{"compound": "AlBAs2", "space_group": "P-6m2", "method": "PBE+D3(BJ)", "volume [Å³ per atom]": 17.8}
{"compound": "MgO (magnesium oxide)", "system": "ε_[111] = +1%, uniaxial", "experiment": "unstrained MgO (Fm-3m): volume = 9.34 Å³/atom (diffraction)", "method": "rigid-ion Morse (force field)", "volume [Å³ per atom]": 9.6}
{"compound": "Al", "space_group": "Fm-3m", "experiment": "volume = 16.41 Å³/atom (diffraction)", "method": "GGA-PBEsol", "volume [Å³ per atom]": 16.2}
{"compound": "CaCl2 (calcium chloride)", "space_group": "Fm-3m, cubic", "system": "(001) in-plane biaxial strain of +1%", "experiment": "unstrained CaCl2 (Pnnm): volume = 28.09 Å³/atom (diffraction)", "method": "GGA-PBEsol", "volume [Å³ per atom]": 24.6}
{"compound": "ZrHf2SiO8", "space_group": "P-4m2, tetragonal", "method": "GGA-PBE", "volume [Å³ per atom]": 10.9}
{"compound": "Ga6SbAs5", "space_group": "P3m1, trigonal", "system": "(11-20) in-plane biaxial strain of +3%", "method": "GFN1-xTB (tight binding)", "volume [Å³ per atom]": 25.9}
{"compound": "SiO2", "space_group": "I4/mmm, tetragonal", "system": "(001) in-plane biaxial strain of +1%", "experiment": "unstrained SiO2 (P3221): volume = 12.56 Å³/atom (diffraction)", "method": "Vashishta (force field)", "volume [Å³ per atom]": 17.6}
{"compound": "Cu2Al3 intermetallic", "space_group": "P-3m1, trigonal", "system": "(0001) in-plane biaxial strain of -1.6%", "method": "LDA", "volume [Å³ per atom]": 13.8}
{"compound": "Ba2TiSnO6 (barium titanium tin oxide)", "space_group": "P4/mmm, tetragonal", "system": "(110) in-plane biaxial strain of -2%", "method": "r²SCAN", "volume [Å³ per atom]": 13.1}
{"compound": "ZrAl intermetallic", "space_group": "P4/mmm, tetragonal", "system": "ε_[001] = -1.6%, uniaxial", "method": "LDA", "volume [Å³ per atom]": 18.3}
{"compound": "Pd", "space_group": "Fm-3m", "system": "at 7.5 GPa", "experiment": "Pd (Fm-3m) at ambient pressure: volume = 14.75 Å³/atom (diffraction)", "method": "AM05", "volume [Å³ per atom]": 13.9}
{"compound": "LaAgSb2", "space_group": "P4/nmm", "method": "r²SCAN", "volume [Å³ per atom]": 26.9}
{"compound": "SnPbTeSe", "space_group": "P1", "method": "PET-OMAD-S (machine-learned potential)", "volume [Å³ per atom]": 30.3}
{"compound": "BaPbP (barium lead phosphide)", "space_group": "P-6m2, hexagonal", "method": "GGA-PBE", "volume [Å³ per atom]": 32.7}
{"compound": "YCd4BiO4 (yttrium cadmium bismuth oxide)", "space_group": "P4/mmm, tetragonal", "method": "SevenNet-l3i5 (machine-learned potential)", "volume [Å³ per atom]": 19.4}
{"compound": "hexagonal Li3P", "space_group": "P63/mmc", "system": "+3% biaxial strain in the (0001) plane", "experiment": "unstrained Li3P (P63/mmc): volume = 14.63 Å³/atom (167 K, diffraction)", "method": "GGA-PBEsol", "volume [Å³ per atom]": 15.5}